[PBEsol] wurtzite CdTe in P63mc: average volume per atom = 34 Å^3/atom [experiment: CdTe (F-43m): volume 34.01 Å³/atom (diffraction)]
[PBE] hexagonal ordered Ge₁.₅Si₁.₅N₄ in P6̄, No. 174, at 10 GPa: average volume per atom = 11 Å^3/atom
[PBEsol] trigonal LuAlP₂ in P3m1, No. 156: average volume per atom = 24 Å^3/atom
[PBE] cubic CoNi₂₁InSi₆ in F4̄3m, No. 216: average volume per atom = 12 Å^3/atom
[PBE] CaCr2Ge2 in Fddd: average volume per atom = 20 Å^3/atom
[EAM (force field)] D023 titanium trialuminide: average volume per atom = 17 Å^3/atom
[r2SCAN] trigonal ScAlP₂ in P3m1, No. 156, at 4 GPa: average volume per atom = 22 Å^3/atom
[PBEsol] monoclinic Pt₂Ni₂SiGe₃ in Pm, No. 6, +1% biaxial strain in the (001) plane: average volume per atom = 14 Å^3/atom